PdNi5 in P-6m2 was studied in AM05+SOC, where its magnetic moment equals 0.59 μB/atom.

Within HSE, cubic Zr2CrAu in Fm-3m, #225 (on the lattice of Zr2MoAu) is found to have a magnetic moment of 0.67 μB/atom.

NiF3 in R-3c (on the lattice of PdF3) was studied in HSE12s (remark: doubtful: it relaxed to a cell whose proportions differ from the given one's by over 8%), where its magnetic moment equals 0.25 μB/atom.

tetragonal LaCo2Al2B in P4/mmm, #123 was studied in optB88-vdW, where its magnetic moment equals 0.17 μB/atom.

Within r²SCAN+SOC, tetragonal Co2FeAl in P4/mmm, #123 is found to have a magnetic moment of 1.25 μB/atom. Measurements on Co2FeAl (Fm-3m) find a saturation moment per atom of 1.175 μB (polycrystal, 10 K, M-H loop).

trigonal TiCr5Se6 in P-31m, #162 was studied in GGA-PBEsol (remark: doubtful), where its magnetic moment equals 1.33 μB/atom.

Within PBEsol+SOC, chalcopyrite AgFeSe2 is found to have a magnetic moment of 0.00 μB/atom.

tetragonal Cd2CuZnO4 in P-42m, #111 was studied in HSE, where its magnetic moment equals 0.12 μB/atom.

Within HSE, Er4PSb3 in Cmmm is found to have a magnetic moment of 1.50 μB/atom.

Within DFT-LDA, tetragonal ScZrCoZn in P4mm, #99 (+4.5% shear strain between [001] and [100]) is found to have a magnetic moment of 0.00 μB/atom.

monoclinic Co4Pd in C2/m, #12 was studied in r²SCAN, where its magnetic moment equals 1.58 μB/atom.

D03 Fe3Ga (at 2 GPa) was studied in GGA-PBEsol, where its magnetic moment equals 1.48 μB/atom.

Within r²SCAN+rVV10, hexagonal CoBi in P63/mmc, #194 (on the lattice of CoSb) is found to have a magnetic moment of 0.00 μB/atom.

tetragonal Mn2As in P4/nmm, #129 was studied in mTASK, where its magnetic moment equals 2.81 μB/atom.

tetragonal Sc3CoIn2 in P4/mmm, #123 (-1.2% biaxial strain in the (110) plane) was studied in DFT-LDA, where its magnetic moment equals 0.00 μB/atom.

tetragonal Ni7Al in I4/mmm, #139 (-0.75% biaxial strain in the (100) plane) was studied in r²SCAN, where its magnetic moment equals 0.47 μB/atom.